First-principles data

PtVCSn (P3m1), at a pressure of 12 GPa
functional: GGA-PBE
calculated band gap: 0.00 eV

TiRuNi2Si8 (Cmmm), at a pressure of 8 GPa
functional: GGA-PBE
calculated band gap: 0.00 eV

Sb2SeTe2, 2D slab, ε_biax = +1% in plane
functional: revPBE
calculated band gap: 0.70 eV

SbFeCTe (Pmn2_1), at the lattice parameters of RuFeCTe
functional: HSE06 hybrid DFT
calculated band gap: 0.00 eV

SnPtS4 (P-3m1), +0.75% biaxial strain parallel to (0001)
functional: DFT-LDA
calculated band gap: 0.30 eV

Rb2PdCl4 (P4/mmm), +2.4% biaxial strain in the (001) plane
functional: GGA-PBE
calculated band gap: 1.52 eV

KCu4As2 (R-3m), -1.5% biaxial strain in the (0001) plane
functional: PW91
calculated band gap: 0.00 eV

FeCoPtNi5 (P4/mmm)
functional: GGA-PBE
calculated band gap: 0.00 eV

AuIn (Fm-3m)
functional: GGA-PBE
calculated band gap: 0.00 eV
measured: AuIn (phase not stated): band gap 0 eV (a metal, no gap)

YSi2TaO8 (I-4m2)
functional: mBJ
calculated band gap: 4.82 eV

GeSi2N4 (Pm), +1.6% uniaxial strain along [100]
functional: HSE06@PBE
calculated band gap: 5.18 eV

MoSTe (R3m), +1.5% biaxial strain in the (0001) plane
functional: PBE0
calculated band gap: 1.39 eV

PbMgS2 (I4/mcm)
functional: PBE0
calculated band gap: 0.88 eV

Ge2SbAsTe5 (P3m1), -2.4% uniaxial strain along [1-100]
functional: HSE06@PBE
remark: doubtful: the step to a band edge, which was taken from another method's bands, may not hold here
calculated band gap: 0.27 eV

hexagonal boron nitride, -2.4% biaxial strain parallel to (0001)
functional: rVV10
calculated band gap: 3.75 eV
measured: unstrained BN (hexagonal, P63/mmc): band gap 5.8 eV (298 K)

TiWO5 (Pmn21), -1.6% biaxial strain in the (001) plane
functional: GGA-PBE
calculated band gap: 0.97 eV

ordered Mg0.25Cd0.5Zn0.25S (P3m1)
functional: PBE0
calculated band gap: 3.41 eV

Sn2GePb7 (Imm2)
functional: DFT-LDA
calculated band gap: 0.00 eV

cubic cadmium(II) sulfide (F-43m)
functional: GW (G₀W₀@LDA)
calculated band gap: 2.01 eV
measured: band gap 2.41 eV (cubic)

TaZrCN (R3m), at the lattice parameters of TaNbCN
functional: GGA-PBEsol
calculated band gap: 0.00 eV

ordered Sn0.5Si0.5O2 (C2), +1% [001] uniaxial strain
functional: HSE06@PBE
calculated band gap: 4.81 eV

In3SbP2 (Cc)
functional: GGA-PBE
calculated band gap: 0.00 eV

cubic lanthanum aluminum oxide
functional: GGA-PBE
calculated band gap: 3.45 eV
measured: LaAlO3 (R-3c): band gap 5.6 eV (single crystal, optical measurement)

ordered CdS0.5Se0.5 (P-4m2), +4.5% biaxial strain parallel to (001)
functional: GW (G₀W₀@LDA)
calculated band gap: 1.29 eV

ordered In0.5Al0.5Sb (P-4m2), -1.5% biaxial strain parallel to (001)
functional: HSE06@PBE
calculated band gap: 0.92 eV

ordered Cd0.2Zn0.8S (P3m1)
functional: GGA-PBEsol
calculated band gap: 1.41 eV
measured: Cd0.2Zn0.8S (alloy, F-43m): band gap 3.25 eV (film, 190 nm, optical absorption)

FeCoSn2 (P2/m)
functional: GGA-PBE
calculated band gap: 0.00 eV

SnHfO3 (R-3), -4.5% (0001) biaxial strain, out-of-plane dimension fixed
functional: rev-vdW-DF2
calculated band gap: 1.67 eV

ordered GaP0.125As0.875 (Cm), +5.4% [001]/[010] shear strain
functional: HSE06@PBE
calculated band gap: 0.70 eV

VTiCN (R3m)
functional: RPBE
calculated band gap: 0.00 eV

3R-tungsten disulphide, -2.4% biaxial strain parallel to (0001)
functional: HSE06@PBE
calculated band gap: 1.42 eV
measured: unstrained WS2 (3R, R3m): optical gap 2.07 eV

Pt2Ge (P63/mmc), at 20 GPa
functional: DFT-LDA
calculated band gap: 0.00 eV